CdPb$_{4}$S$_{4}$Se (space group Cm, monoclinic) by PBE -> ΔE$_{f}$ -0.61 eV atom⁻¹
ordered Al$_{0.25}$Ga$_{0.75}$Sb (space group P3m1, trigonal), at a pressure of 6 GPa by SevenNet-0 (machine-learned potential) -> mean atomic volume 27.1 Å³ per atom
Se (space group Pm$\bar{3}$m, cubic) by PBE+D3(BJ) -> energy per atom referenced to the C2/m structure 2.23 meV/atom
cubic perovskite HfO$_{3}$Pb by LAK -> mean atomic volume 14.3 Å³ per atom; vs measured: HfO3Pb (Pbam): volume = 13.97 Å³/atom (diffraction)
CGd$_{3}$In (space group Pm$\bar{3}$m, cubic) by PBE -> max. atomic spin moment m$_{s}$ 6.816 Bohr magnetons
GeTiZr (space group Cmcm, orthorhombic), (001) biaxial strain, ε$_{∥}$ = +2.4%, ε$_{⊥}$ = 0 by RPBE -> electronic density of states at the Fermi level N(E$_{F}$) 1.419 states/eV per atom, strain-induced change in total energy 18.24 meV/atom, ⟨σ$_{∥}$⟩ (tension positive) 5.996 GPa
CaSnPbCl6 (space group P312) by PBE -> calculated minimum direct band gap 2.922 eV
rock-salt ZrN (space group Fm-3m), +1.2% biaxial strain in the (001) plane by rSCAN -> electronic density of states near the Fermi level (within about 0.2 eV) 0.329 states/eV per atom, mean magnitude of the group velocity on the Fermi surface 10.24 10⁵ m/s, strain-induced change in total energy 6.156 meV/atom, ⟨σ$_{∥}$⟩ (tension positive) 6.931 GPa
GeBiSbTe4, sheet by PBEsol -> lattice parameter along the a axis 4.222 Å, mean NN distance 2.966 Å, distance between the outermost atomic planes 11.01 Å
BTaC2 (space group P3m1) by r2SCAN -> ΔE$_{f}$ 0.52 eV atom⁻¹
Se$_{4}$WZr (space group Pmn2$_{1}$, orthorhombic) by PBEsol+SOC -> calculated band gap 0.00 eV
ordered CdS$_{0.25}$Se$_{0.75}$ (space group Cm, monoclinic) by r2SCAN+D3(BJ)-ATM (remark: doubtful: it includes the strain energy of another functional's geometry) -> ΔE$_{f}$ -0.77 eV atom⁻¹